Relaxed structures from a DFT study of Mo on Zr's site in ZrSiO4 (I41/amd)

They can include metastable forms and reference structures, such as a clean host or a free molecule. Learned potentials proposed many of the starting structures, and made any amorphous part.

A periodic cell (MoO64Si16Zr15, charge +2), relaxed in r2SCAN with forces of up to 0.23 eV/Å left:
96
Lattice="6.6226 -6.6226 5.988 6.6226 6.6226 5.988 -6.6226 -6.6226 5.988" pbc="T T T"
O -1.216 -1.657 2.663
O 1.216 -1.656 2.664
Si 0 -1.657 3.742
Zr 3.311 1.654 3.743
O 3.351 -2.878 4.179
O 3.351 -0.435 4.178
O 0 -2.873 4.821
O -0.001 -0.441 4.82
Zr 0.002 -4.976 5.235
Si 3.379 -1.657 5.236
O -4.547 -4.951 5.672
O -2.097 -4.966 5.658
O 2.099 -4.967 5.658
O 4.547 -4.951 5.67
O 4.548 1.637 5.671
O 2.097 1.653 5.657
O 2.182 -1.657 6.332
O 4.683 -1.657 6.29
Si -3.315 -4.964 6.736
Si 3.316 -4.964 6.736
Zr 0 -1.654 6.723
Mo 6.622 -1.655 6.741
Si 3.315 1.65 6.735
Zr 6.624 4.966 6.75
O 0.001 -6.19 7.148
O 6.623 -6.097 7.139
O 6.623 2.784 7.14
O 0.001 -3.741 7.158
O 6.624 -3.597 7.179
O 6.623 0.284 7.18
O -3.312 -6.182 7.814
O 3.313 -6.182 7.814
O -3.328 -3.732 7.801
O 3.329 -3.733 7.801
O 3.328 0.419 7.801
O 3.313 2.867 7.814
Zr -3.306 -8.281 8.231
Zr 3.306 -8.281 8.234
Si 0.001 -4.97 8.22
Si 6.623 -4.9 8.234
Si 6.623 1.587 8.236
Zr 3.27 -1.656 8.262
O 5.452 -1.657 8.547
O 7.794 -1.657 8.546
O -1.214 -8.278 8.693
O 1.214 -8.278 8.693
O -1.213 -1.657 8.652
O 1.214 -1.657 8.652
O -1.211 -4.981 9.307
O 1.213 -4.981 9.307
O 5.401 -4.928 9.292
O 7.845 -4.929 9.292
O 5.4 1.615 9.292
O 7.846 1.615 9.293
Zr 3.314 -4.967 9.731
Si 0 -1.657 9.729
Si 6.623 -1.656 9.704
Zr 3.311 1.656 9.73
Zr 9.932 1.655 9.728
Si 0 -8.279 9.755
O 3.272 -9.501 10.167
O 3.272 -7.057 10.168
O 3.324 -2.867 10.152
O 9.922 -2.869 10.153
O 3.324 -0.445 10.153
O 9.922 -0.444 10.154
O 0 -2.87 10.807
O 6.624 -2.87 10.765
O 0 -0.444 10.808
O 6.623 -0.443 10.766
O -0.001 -9.446 10.915
O 0 -7.112 10.915
Zr 0.001 -11.633 11.196
Si 3.245 -8.279 11.224
Zr 6.621 -4.962 11.227
Zr 0 -4.925 11.196
Si 3.314 -1.657 11.241
Si 9.932 -1.657 11.24
O 4.525 -4.969 11.646
O 2.076 -4.985 11.659
O 1.939 -8.279 12.278
O 4.441 -8.28 12.321
O 2.084 -1.657 12.3
O 4.535 -1.656 12.312
O 8.712 -1.657 12.312
O 11.161 -1.657 12.301
Si 3.307 -4.972 12.724
Zr 6.622 -1.657 12.722
O 6.623 -6.194 13.147
O 6.623 -3.744 13.137
O 3.294 -6.204 13.788
O 3.31 -3.755 13.803
Si 6.623 -4.965 14.208
Zr 3.354 -8.277 14.253
O 5.41 -4.955 15.295
O 7.834 -4.955 15.295

A periodic cell (MoO64Si16Zr15, atomic moments summing to 1.9 μB), relaxed in r2SCAN with forces of up to 0.21 eV/Å left:
96
Lattice="6.6226 -6.6226 5.988 6.6226 6.6226 5.988 -6.6226 -6.6226 5.988" pbc="T T T"
O -1.225 -1.655 2.673
O 1.225 -1.654 2.672
Si 0 -1.648 3.736
Zr 3.306 1.651 3.741
O 3.357 -2.875 4.177
O 3.335 -0.435 4.182
O 0 -2.86 4.823
O 0 -0.428 4.805
Zr 0 -4.955 5.244
Si 3.376 -1.657 5.254
O -4.524 -4.991 5.655
O -2.088 -4.964 5.668
O 2.088 -4.964 5.669
O 4.524 -4.99 5.654
O 2.091 1.654 5.662
O 4.532 1.666 5.662
O 2.137 -1.66 6.315
O 4.6 -1.658 6.339
Si -3.313 -4.972 6.735
Si 3.314 -4.971 6.735
Zr 0 -1.653 6.72
Si 3.313 1.656 6.737
Zr 6.622 4.988 6.733
Mo 6.622 -1.549 6.876
O -0.002 -6.175 7.145
O 6.62 -3.69 7.105
O 6.624 -6.158 7.174
O 0.001 -3.739 7.176
O 6.626 0.473 7.157
O 6.622 2.892 7.154
O -3.318 -6.188 7.814
O 3.319 -6.188 7.813
O -3.31 -3.75 7.807
O 3.311 -3.749 7.808
O 3.337 0.429 7.8
O 3.302 2.876 7.811
Zr -3.301 -8.277 8.242
Zr 3.301 -8.277 8.239
Si 0 -4.974 8.234
Si 6.623 -4.896 8.204
Zr 3.302 -1.657 8.233
Si 6.623 1.688 8.241
O -1.218 -1.654 8.648
O 1.218 -1.654 8.648
O 7.814 -1.657 8.637
O 5.431 -1.642 8.637
O -1.216 -8.225 8.659
O 1.217 -8.214 8.659
O -1.215 -5.002 9.314
O 1.215 -5.004 9.314
O 5.406 -4.926 9.294
O 7.839 -4.922 9.294
O 5.403 1.674 9.31
O 7.844 1.678 9.311
Si 0.001 -8.322 9.745
Zr 3.316 -4.972 9.728
Si 0 -1.667 9.727
Zr 3.303 1.652 9.73
Zr 9.943 1.652 9.731
Si 6.623 -1.648 9.753
O 9.929 -2.876 10.15
O 3.337 -0.446 10.148
O 9.906 -0.446 10.147
O 3.263 -9.497 10.164
O 3.292 -7.058 10.169
O 3.32 -2.875 10.15
O 0.01 -9.673 10.583
O 0 -2.895 10.79
O 6.617 -2.866 10.812
O 0 -0.46 10.812
O 6.628 -0.423 10.803
O -0.006 -7.178 10.919
Zr 0 -11.593 11.212
Si 3.246 -8.279 11.243
Zr 0 -4.982 11.229
Zr 6.624 -4.962 11.218
Si 3.316 -1.658 11.23
Si 9.93 -1.659 11.23
O 2.092 -4.957 11.649
O 4.532 -4.969 11.65
O 2.022 -8.275 12.327
O 4.486 -8.284 12.304
O 2.094 -1.656 12.298
O 4.536 -1.656 12.303
O 8.71 -1.662 12.302
O 11.152 -1.653 12.297
Si 3.31 -4.967 12.724
Zr 6.624 -1.646 12.749
O 6.621 -6.196 13.115
O 6.626 -3.749 13.168
O 3.286 -6.193 13.789
O 3.321 -3.747 13.798
Zr 3.32 -8.281 14.221
Si 6.624 -4.995 14.215
O 5.385 -5.06 15.26
O 7.862 -5.066 15.259

A periodic cell (MoO64Si16Zr15, charge -2), relaxed in r2SCAN with forces of up to 0.21 eV/Å left:
96
Lattice="6.6226 -6.6226 5.988 6.6226 6.6226 5.988 -6.6226 -6.6226 5.988" pbc="T T T"
O -1.228 -1.654 2.685
O 1.23 -1.654 2.686
Si 0 -1.661 3.741
Zr 3.324 1.666 3.741
O 3.312 -2.87 4.175
O 3.347 -0.433 4.165
O 0 -2.887 4.798
O 0.001 -0.445 4.82
Zr 0 -4.968 5.235
Si 3.344 -1.648 5.256
O 4.513 1.689 5.65
O -4.518 -4.989 5.654
O -2.086 -4.96 5.671
O 2.087 -4.959 5.671
O 4.519 -4.989 5.653
O 2.085 1.657 5.67
O 2.09 -1.64 6.296
O 4.528 -1.642 6.345
Si -3.314 -4.967 6.736
Si 3.315 -4.967 6.735
Zr -0.001 -1.653 6.737
Si 3.31 1.665 6.735
Zr 6.623 4.945 6.728
Mo 6.622 -1.784 6.925
O 6.623 -3.886 7.135
O 0.001 -3.745 7.12
O 6.624 0.464 7.076
O 6.624 -6.263 7.179
O 0.001 -6.181 7.203
O 6.623 2.89 7.197
O -3.297 -6.189 7.806
O 3.296 -6.189 7.805
O -3.347 -3.753 7.806
O 3.348 -3.753 7.806
O 3.295 0.461 7.817
O 3.32 2.886 7.806
Zr -3.3 -8.279 8.24
Zr 3.302 -8.279 8.245
Si 6.623 -5.041 8.242
Si 0 -4.928 8.239
Zr 3.343 -1.651 8.212
Si 6.623 1.613 8.205
O -1.221 -8.35 8.646
O 1.221 -8.35 8.645
O -1.222 -1.655 8.657
O 1.223 -1.655 8.657
O 5.371 -1.579 8.732
O 7.875 -1.58 8.733
O 5.403 -5.011 9.318
O 7.843 -5.01 9.318
O -1.249 -4.831 9.262
O 1.25 -4.83 9.261
O 5.406 1.621 9.302
O 7.839 1.622 9.303
Si 0.001 -8.24 9.743
Zr 3.302 -4.956 9.731
Si 0 -1.64 9.728
Zr 3.314 1.66 9.73
Zr 9.932 1.659 9.728
Si 6.623 -1.642 9.756
O 3.311 -9.493 10.164
O 3.276 -7.054 10.154
O 3.33 -2.867 10.158
O 9.916 -2.868 10.158
O 3.289 -0.421 10.169
O 9.957 -0.421 10.169
O 0.001 -6.824 10.453
O 0 -2.851 10.812
O 6.623 -2.887 10.794
O 0 -0.408 10.784
O 0 -9.409 10.863
O 6.624 -0.439 10.852
Si 3.28 -8.27 11.244
Zr 0 -4.989 11.23
Zr 6.619 -4.972 11.23
Si 3.312 -1.648 11.228
Si 9.934 -1.648 11.227
Zr 0.001 -11.538 11.258
O 2.11 -4.933 11.638
O 4.536 -4.965 11.66
O 2.095 -8.265 12.333
O 4.533 -8.262 12.284
O 2.1 -1.659 12.304
O 11.145 -1.659 12.305
O 4.535 -1.648 12.296
O 8.712 -1.649 12.297
Si 3.312 -4.956 12.724
Zr 6.621 -1.658 12.75
O 6.623 -3.753 13.128
O 6.624 -6.178 13.166
O 3.326 -6.161 13.806
O 3.302 -3.736 13.795
Zr 3.282 -8.272 14.2
Si 6.623 -4.948 14.226
O 5.403 -4.92 15.294
O 7.843 -4.92 15.294

A periodic cell (MoO64Si16Zr15, charge -1, atomic moments summing to 2.8 μB), relaxed in r2SCAN with forces of up to 0.26 eV/Å left:
96
Lattice="6.6226 -6.6226 5.988 6.6226 6.6226 5.988 -6.6226 -6.6226 5.988" pbc="T T T"
O -1.224 -1.648 2.669
O 1.224 -1.647 2.67
Si 0 -1.649 3.731
Zr 3.319 1.663 3.742
O 3.323 -2.868 4.162
O 3.324 -0.431 4.161
O 0 -2.867 4.804
O 0 -0.433 4.807
Zr 0 -4.955 5.243
Si 3.345 -1.649 5.245
O -4.526 -4.97 5.656
O -2.09 -4.956 5.669
O 2.091 -4.956 5.668
O 4.527 -4.97 5.655
O 2.09 1.656 5.668
O 4.527 1.669 5.656
O 2.095 -1.65 6.296
O 4.54 -1.649 6.327
Si -3.316 -4.96 6.734
Si 3.317 -4.959 6.733
Zr -0.001 -1.648 6.724
Si 3.316 1.66 6.733
Zr 6.624 4.973 6.723
Mo 6.623 -1.649 7.047
O 0.001 -3.733 7.141
O 0.001 -6.168 7.176
O 6.623 -6.191 7.171
O 6.623 -3.76 7.154
O 6.623 0.463 7.151
O 6.623 2.894 7.176
O -3.314 -6.179 7.806
O 3.313 -6.179 7.805
O -3.324 -3.742 7.806
O 3.325 -3.742 7.806
O 3.322 0.443 7.806
O 3.316 2.88 7.804
Zr -3.302 -8.275 8.229
Zr 3.303 -8.274 8.234
Si 6.623 -4.965 8.232
Si 0 -4.939 8.233
Zr 3.307 -1.649 8.215
Si 6.623 1.665 8.234
O -1.222 -8.273 8.632
O 1.222 -8.273 8.631
O -1.218 -1.651 8.649
O 1.218 -1.651 8.649
O 5.372 -1.649 8.765
O 7.874 -1.649 8.766
O 5.405 -4.959 9.313
O 7.841 -4.959 9.314
O -1.233 -4.902 9.28
O 1.235 -4.901 9.28
O 5.403 1.658 9.313
O 7.842 1.658 9.314
Si 0.001 -8.272 9.733
Zr 3.306 -4.96 9.732
Si 0 -1.65 9.731
Zr 3.304 1.661 9.729
Zr 9.941 1.661 9.727
Si 6.623 -1.649 9.808
O 3.299 -7.053 10.15
O 3.3 -9.492 10.151
O 3.3 -2.87 10.156
O 9.946 -2.87 10.156
O 3.3 -0.429 10.156
O 9.947 -0.429 10.156
O 0 -9.582 10.645
O 0.001 -6.957 10.638
O 0 -2.87 10.802
O 6.623 -2.88 10.847
O 0 -0.427 10.8
O 6.623 -0.421 10.85
Zr 0.001 -11.532 11.216
Si 3.278 -8.272 11.231
Zr 0 -5.009 11.217
Zr 6.62 -4.969 11.237
Si 3.307 -1.649 11.225
Si 9.939 -1.649 11.225
O 2.096 -4.953 11.644
O 4.532 -4.966 11.657
O 2.084 -8.271 12.314
O 4.527 -8.273 12.284
O 2.093 -1.648 12.3
O 4.532 -1.649 12.29
O 8.715 -1.65 12.291
O 11.152 -1.648 12.301
Si 3.307 -4.962 12.721
Zr 6.622 -1.651 12.763
O 6.623 -6.192 13.134
O 6.624 -3.754 13.161
O 3.3 -6.18 13.793
O 3.306 -3.742 13.793
Zr 3.317 -8.27 14.202
Si 6.623 -4.982 14.221
O 5.39 -5.016 15.269
O 7.856 -5.016 15.269

A periodic cell (MoO64Si16Zr15, charge +1, atomic moments summing to 0.9 μB), relaxed in r2SCAN with forces of up to 0.21 eV/Å left:
96
Lattice="6.6226 -6.6226 5.988 6.6226 6.6226 5.988 -6.6226 -6.6226 5.988" pbc="T T T"
O -1.217 -1.652 2.664
O 1.217 -1.652 2.663
Si 0 -1.653 3.742
Zr 3.309 1.656 3.742
O 3.326 -2.874 4.172
O 3.326 -0.433 4.173
O 0 -2.869 4.82
O -0.001 -0.436 4.821
Zr 0 -4.963 5.234
Si 3.354 -1.654 5.241
O -4.534 -4.965 5.665
O -2.09 -4.966 5.66
O 2.09 -4.967 5.66
O 4.533 -4.965 5.666
O 2.09 1.66 5.661
O 4.534 1.656 5.667
O 2.138 -1.653 6.323
O 4.601 -1.653 6.304
Si -3.309 -4.967 6.735
Si 3.309 -4.967 6.736
Zr 0.001 -1.655 6.73
Mo 6.623 -1.652 6.74
Si 3.309 1.66 6.736
Zr 6.622 4.969 6.742
O 6.622 -6.139 7.148
O 6.623 2.831 7.149
O 0 -6.193 7.151
O 0 -3.742 7.167
O 6.623 -3.674 7.168
O 6.622 0.363 7.185
O -3.309 -6.187 7.81
O 3.309 -6.187 7.81
O -3.31 -3.744 7.806
O 3.31 -3.743 7.806
O 3.311 0.436 7.806
O 3.309 2.879 7.811
Zr -3.313 -8.276 8.239
Zr 3.312 -8.276 8.236
Si 0 -4.973 8.228
Si 6.623 -4.922 8.231
Zr 3.295 -1.654 8.232
Si 6.623 1.615 8.232
O 5.454 -1.657 8.544
O 7.79 -1.656 8.544
O -1.216 -8.274 8.696
O 1.217 -8.274 8.696
O -1.219 -1.652 8.654
O 1.218 -1.651 8.655
O -1.212 -4.994 9.314
O 1.212 -4.993 9.314
O 5.402 -4.95 9.299
O 7.843 -4.952 9.299
O 5.401 1.648 9.302
O 7.845 1.648 9.302
Zr 3.312 -4.967 9.729
Si 0 -1.654 9.729
Si 6.622 -1.655 9.7
Zr 3.314 1.66 9.73
Zr 9.933 1.66 9.73
Si 0 -8.274 9.762
O 3.337 -2.867 10.146
O 9.907 -2.867 10.145
O 3.339 -0.441 10.146
O 9.906 -0.441 10.145
O 3.298 -9.496 10.159
O 3.298 -7.056 10.16
O 0 -2.872 10.804
O 6.623 -2.871 10.765
O 0.001 -0.436 10.805
O 6.623 -0.437 10.764
O 0 -9.442 10.918
O 0.001 -7.11 10.921
Zr 0 -11.603 11.23
Si 3.269 -8.277 11.229
Zr 6.624 -4.965 11.22
Zr 0 -4.947 11.228
Si 3.321 -1.654 11.231
Si 9.925 -1.654 11.23
O 4.533 -4.962 11.649
O 2.089 -4.966 11.655
O 2.021 -8.277 12.292
O 4.486 -8.276 12.311
O 2.09 -1.654 12.293
O 4.539 -1.655 12.309
O 8.707 -1.654 12.309
O 11.156 -1.654 12.292
Si 3.314 -4.963 12.724
Zr 6.624 -1.653 12.724
O 6.623 -3.737 13.139
O 6.623 -6.185 13.154
O 3.311 -6.188 13.794
O 3.314 -3.744 13.799
Zr 3.327 -8.278 14.219
Si 6.623 -4.956 14.217
O 5.411 -4.938 15.303
O 7.835 -4.938 15.303

A periodic cell (MoO64Si16Zr15, charge -1, atomic moments summing to 2.8 μB), relaxed in r2SCAN with forces of up to 0.18 eV/Å left:
96
Lattice="6.6226 -6.6226 5.988 6.6226 6.6226 5.988 -6.6226 -6.6226 5.988" pbc="T T T"
O -1.22 -1.66 2.671
O 1.227 -1.667 2.684
Si 0 -1.669 3.742
Zr 3.322 1.643 3.745
O 3.343 -2.885 4.177
O 3.363 -0.454 4.179
O -0.007 -2.897 4.799
O 0 -0.449 4.813
Zr 0 -4.985 5.232
Si 3.363 -1.671 5.271
O -4.53 -4.966 5.662
O -2.092 -4.981 5.666
O 2.092 -4.97 5.663
O 4.528 -4.989 5.662
O 2.088 1.641 5.665
O 4.522 1.66 5.657
O 2.094 -1.666 6.291
O 4.536 -1.684 6.39
Si -3.315 -4.975 6.737
Si 3.312 -4.979 6.738
Mo 6.725 -1.773 6.737
Zr 0.015 -1.664 6.735
Si 3.31 1.644 6.735
Zr 6.623 4.941 6.737
O -0.001 -3.753 7.132
O 6.646 -3.813 7.119
O 6.648 0.424 7.079
O 0.002 -6.192 7.185
O 6.619 -6.221 7.165
O 6.611 2.859 7.184
O -3.313 -6.198 7.808
O 3.305 -6.202 7.805
O -3.321 -3.758 7.812
O 3.314 -3.768 7.814
O 3.289 0.435 7.815
O 3.321 2.866 7.806
Zr -3.306 -8.291 8.235
Zr 3.307 -8.291 8.235
Si -0.001 -4.95 8.231
Si 6.627 -4.995 8.228
Zr 3.326 -1.668 8.239
Si 6.626 1.592 8.207
O -1.222 -8.316 8.612
O 1.224 -8.336 8.634
O 1.204 -1.671 8.647
O -1.234 -1.667 8.664
O 7.795 -1.623 8.685
O 5.262 -1.661 8.877
O 5.405 -4.97 9.301
O 7.845 -4.99 9.304
O -1.24 -4.892 9.275
O 1.234 -4.899 9.277
O 5.406 1.581 9.294
O 7.844 1.617 9.295
Si -0.008 -8.252 9.699
Zr 3.3 -4.967 9.732
Si -0.007 -1.661 9.73
Zr 3.311 1.635 9.728
Zr 9.931 1.65 9.729
Si 6.586 -1.658 9.762
O 3.328 -9.512 10.157
O 3.294 -7.073 10.16
O 3.244 -2.896 10.178
O 9.91 -2.881 10.154
O 3.225 -0.43 10.183
O 9.932 -0.442 10.16
O 0.003 -6.923 10.574
O -0.044 -9.457 10.782
O -0.002 -2.869 10.815
O 6.66 -2.893 10.824
O 0.001 -0.434 10.795
O 6.649 -0.445 10.851
Zr -0.001 -11.583 11.222
Si 3.328 -8.294 11.233
Zr 0.002 -4.99 11.213
Zr 6.622 -4.975 11.228
Si 3.285 -1.666 11.231
Si 9.93 -1.664 11.228
O 2.1 -4.971 11.648
O 4.536 -4.979 11.654
O 2.146 -8.318 12.342
O 4.555 -8.281 12.295
O 2.085 -1.671 12.326
O 4.525 -1.664 12.277
O 8.721 -1.664 12.307
O 11.153 -1.669 12.295
Si 3.313 -4.978 12.723
Zr 6.623 -1.67 12.723
O 6.616 -3.766 13.14
O 6.628 -6.199 13.155
O 3.319 -6.194 13.797
O 3.309 -3.759 13.798
Zr 3.292 -8.285 14.226
Si 6.621 -4.975 14.219
O 5.4 -4.976 15.29
O 7.837 -4.949 15.294

A periodic cell (MoO64Si16Zr15, charge -1, atomic moments summing to 2.8 μB), relaxed in r2SCAN with forces of up to 0.19 eV/Å left:
96
Lattice="6.6226 -6.6226 5.988 6.6226 6.6226 5.988 -6.6226 -6.6226 5.988" pbc="T T T"
O 1.195 -1.647 2.639
O -1.253 -1.647 2.651
Si -0.027 -1.647 3.709
Zr 3.293 1.676 3.709
O 3.286 -2.866 4.139
O 3.283 -0.428 4.138
O -0.021 -2.87 4.774
O -0.019 -0.424 4.774
Zr -0.027 -4.96 5.205
Si 3.271 -1.647 5.213
O -4.55 -4.973 5.629
O -2.115 -4.955 5.634
O 2.063 -4.959 5.633
O 4.5 -4.957 5.626
O 2.062 1.669 5.633
O 4.499 1.655 5.628
O 2.043 -1.648 6.276
O 4.452 -1.643 6.323
Si -3.337 -4.959 6.705
Si 3.287 -4.957 6.702
Zr -0.045 -1.646 6.7
Si 3.286 1.663 6.703
Zr 6.598 4.979 6.703
Mo 6.468 -1.642 6.776
O -0.02 -6.171 7.136
O 6.605 -6.186 7.142
O 6.566 -3.758 7.077
O -0.029 -3.734 7.118
O 6.564 0.47 7.079
O 6.602 2.893 7.141
O -3.341 -6.182 7.775
O 3.284 -6.177 7.777
O -3.325 -3.749 7.783
O 3.288 -3.741 7.778
O 3.284 0.445 7.778
O 3.291 2.883 7.776
Zr -3.331 -8.271 8.197
Zr 3.279 -8.27 8.209
Si -0.023 -4.946 8.2
Si 6.592 -4.941 8.185
Zr 3.288 -1.65 8.206
Si 6.591 1.652 8.188
O -1.25 -8.265 8.605
O 1.196 -8.272 8.58
O -1.23 -1.646 8.613
O 1.205 -1.65 8.632
O 5.433 -1.647 8.65
O 7.958 -1.649 8.845
O 5.376 -4.953 9.27
O -1.249 -4.941 9.26
O 1.207 -4.914 9.254
O 7.813 -4.924 9.267
O 7.812 1.634 9.267
O 5.374 1.66 9.271
Si -0.017 -8.271 9.677
Zr 3.285 -4.963 9.702
Si -0.022 -1.647 9.7
Si 6.641 -1.647 9.739
Zr 3.28 1.673 9.703
Zr 9.914 1.654 9.695
O 3.244 -9.486 10.133
O 3.245 -7.052 10.133
O 3.304 -2.865 10.123
O 9.989 -2.88 10.147
O 3.301 -0.429 10.122
O 9.984 -0.414 10.146
O -0.007 -9.546 10.647
O 0.004 -7 10.656
O -0.031 -2.867 10.772
O 6.561 -2.871 10.808
O -0.027 -0.428 10.772
O 6.564 -0.422 10.806
Zr -0.025 -11.549 11.19
Si 3.233 -8.268 11.224
Zr -0.026 -4.989 11.184
Zr 6.591 -4.956 11.194
Si 3.29 -1.647 11.196
Si 9.935 -1.647 11.196
O 4.506 -4.965 11.622
O 2.072 -4.942 11.618
O 4.505 -8.269 12.243
O 8.693 -1.649 12.242
O 2.062 -8.268 12.342
O 2.065 -1.647 12.259
O 4.5 -1.643 12.274
O 11.132 -1.644 12.295
Si 3.286 -4.956 12.694
Zr 6.595 -1.648 12.7
O 6.598 -6.183 13.105
O 6.597 -3.746 13.124
O 3.294 -6.168 13.771
O 3.284 -3.734 13.763
Zr 3.275 -8.269 14.187
Si 6.598 -4.971 14.186
O 5.374 -4.983 15.248
O 7.828 -4.998 15.242

A periodic cell (MoO64Si16Zr15, atomic moments summing to 1.9 μB), relaxed in r2SCAN with forces of up to 0.20 eV/Å left:
96
Lattice="6.6226 -6.6226 5.988 6.6226 6.6226 5.988 -6.6226 -6.6226 5.988" pbc="T T T"
O -1.225 -1.653 2.674
O 1.225 -1.652 2.675
Si 0 -1.653 3.737
Zr 3.314 1.655 3.744
O 3.354 -2.872 4.18
O 3.351 -0.435 4.181
O 0 -2.867 4.818
O 0 -0.438 4.816
Zr 0 -4.96 5.239
Si 3.381 -1.654 5.256
O -4.525 -4.984 5.658
O -2.089 -4.962 5.668
O 2.09 -4.962 5.666
O 4.526 -4.983 5.657
O 2.089 1.655 5.665
O 4.527 1.674 5.659
O 2.143 -1.655 6.317
O 4.608 -1.651 6.341
Si -3.314 -4.968 6.736
Si 3.314 -4.967 6.736
Zr -0.001 -1.651 6.722
Si 3.313 1.659 6.735
Zr 6.624 4.974 6.728
Mo 6.623 -1.629 6.894
O 6.625 -3.735 7.132
O 6.621 0.449 7.14
O 0.002 -6.176 7.159
O 6.623 -6.176 7.163
O 0 -3.736 7.156
O 6.623 2.878 7.163
O -3.311 -6.186 7.813
O 3.311 -6.185 7.813
O -3.322 -3.744 7.806
O 3.321 -3.744 7.805
O 3.325 0.436 7.804
O 3.311 2.877 7.811
Zr -3.303 -8.278 8.237
Zr 3.304 -8.277 8.242
Si 0.001 -4.957 8.231
Si 6.623 -4.944 8.222
Zr 3.296 -1.654 8.233
Si 6.623 1.656 8.231
O -1.217 -8.269 8.647
O 1.217 -8.273 8.646
O -1.217 -1.655 8.648
O 1.217 -1.655 8.648
O 5.432 -1.656 8.643
O 7.814 -1.648 8.643
O -1.224 -4.952 9.294
O 5.405 -4.952 9.303
O 7.841 -4.953 9.304
O 1.226 -4.95 9.294
O 5.403 1.656 9.307
O 7.842 1.654 9.308
Si 0 -8.285 9.738
Zr 3.311 -4.967 9.733
Si 0 -1.655 9.73
Zr 3.305 1.66 9.732
Zr 9.94 1.659 9.73
Si 6.623 -1.652 9.758
O 3.325 -2.868 10.147
O 9.919 -2.868 10.147
O 3.329 -0.44 10.147
O 9.919 -0.44 10.148
O 3.27 -9.496 10.169
O 3.271 -7.056 10.17
O -0.003 -9.547 10.73
O 0.003 -7.05 10.777
O -0.001 -2.876 10.798
O 6.626 -2.873 10.808
O 0 -0.437 10.8
O 6.62 -0.432 10.809
Zr 0.001 -11.563 11.217
Si 3.242 -8.276 11.243
Zr 0 -4.988 11.219
Zr 6.62 -4.969 11.227
Si 3.314 -1.654 11.229
Si 9.932 -1.654 11.229
O 2.095 -4.948 11.647
O 4.533 -4.967 11.654
O 2.016 -8.277 12.329
O 4.48 -8.278 12.305
O 2.093 -1.653 12.296
O 4.535 -1.655 12.298
O 8.712 -1.653 12.299
O 11.152 -1.654 12.297
Si 3.309 -4.963 12.724
Zr 6.622 -1.655 12.75
O 6.623 -6.196 13.138
O 6.622 -3.754 13.149
O 3.297 -6.188 13.791
O 3.312 -3.745 13.8
Zr 3.328 -8.275 14.22
Si 6.622 -4.979 14.216
O 5.395 -4.996 15.277
O 7.85 -4.994 15.276

A periodic cell (MoO64Si16Zr15, charge -1, atomic moments summing to 2.8 μB), relaxed in r2SCAN with forces of up to 0.17 eV/Å left:
96
Lattice="6.6226 -6.6226 5.988 6.6226 6.6226 5.988 -6.6226 -6.6226 5.988" pbc="T T T"
O -1.223 -1.66 2.679
O 1.223 -1.66 2.68
Si 0 -1.655 3.745
Zr 3.306 1.659 3.741
O 3.345 -2.869 4.174
O 3.318 -0.435 4.17
O 0 -2.876 4.815
O 0 -0.428 4.801
Zr 0 -4.974 5.236
Si 3.328 -1.65 5.257
O -4.52 -4.977 5.658
O -2.087 -4.964 5.667
O 2.088 -4.964 5.666
O 4.521 -4.976 5.657
O 2.092 1.653 5.664
O 4.531 1.656 5.663
O 2.082 -1.662 6.3
O 4.51 -1.626 6.365
Si -3.31 -4.967 6.736
Si 3.311 -4.967 6.736
Zr -0.001 -1.653 6.738
Mo 6.624 -1.528 6.67
Si 3.313 1.654 6.737
Zr 6.624 4.984 6.743
O 6.624 -3.741 7.085
O 6.624 0.491 7.117
O 0 -6.179 7.152
O 6.623 -6.184 7.183
O 0.001 -3.747 7.169
O 6.623 2.897 7.166
O -3.317 -6.189 7.808
O 3.317 -6.188 7.807
O -3.295 -3.754 7.814
O 3.295 -3.755 7.814
O 3.316 0.441 7.813
O 3.309 2.878 7.807
Zr -3.309 -8.278 8.232
Zr 3.31 -8.277 8.237
Si 0 -4.972 8.233
Si 6.623 -4.913 8.203
Zr 3.342 -1.656 8.241
Si 6.623 1.671 8.23
O -1.224 -8.241 8.623
O 1.225 -8.24 8.622
O -1.221 -1.654 8.656
O 1.22 -1.653 8.656
O 5.35 -1.681 8.779
O 7.893 -1.682 8.777
O -1.217 -4.985 9.306
O 1.219 -4.985 9.306
O 5.407 -4.926 9.295
O 7.84 -4.926 9.295
O 5.402 1.655 9.302
O 7.844 1.656 9.303
Si 0.001 -8.323 9.691
Zr 3.32 -4.964 9.73
Si 0 -1.659 9.727
Zr 3.301 1.65 9.731
Zr 9.944 1.65 9.729
Si 6.622 -1.666 9.754
O 3.277 -9.493 10.162
O 3.306 -7.056 10.159
O 3.268 -2.887 10.173
O 9.977 -2.887 10.173
O 3.291 -0.433 10.169
O 9.954 -0.433 10.169
O 0.001 -9.644 10.577
O 0 -7.117 10.783
O 0 -2.886 10.795
O 6.623 -2.878 10.85
O 0 -0.453 10.817
O 6.624 -0.434 10.827
Zr 0.001 -11.578 11.225
Si 3.296 -8.272 11.244
Zr 0 -4.971 11.223
Zr 6.621 -4.961 11.224
Si 3.299 -1.658 11.23
Si 9.947 -1.658 11.23
O 2.092 -4.967 11.651
O 4.53 -4.969 11.653
O 4.541 -8.286 12.287
O 2.086 -1.654 12.31
O 4.524 -1.659 12.293
O 8.723 -1.66 12.294
O 11.159 -1.653 12.311
O 2.114 -8.249 12.352
Si 3.309 -4.968 12.726
Zr 6.622 -1.656 12.718
O 6.623 -6.191 13.122
O 6.624 -3.751 13.177
O 3.306 -6.181 13.801
O 3.314 -3.744 13.795
Zr 3.281 -8.277 14.228
Si 6.623 -4.994 14.221
O 5.389 -5.049 15.27
O 7.857 -5.049 15.269
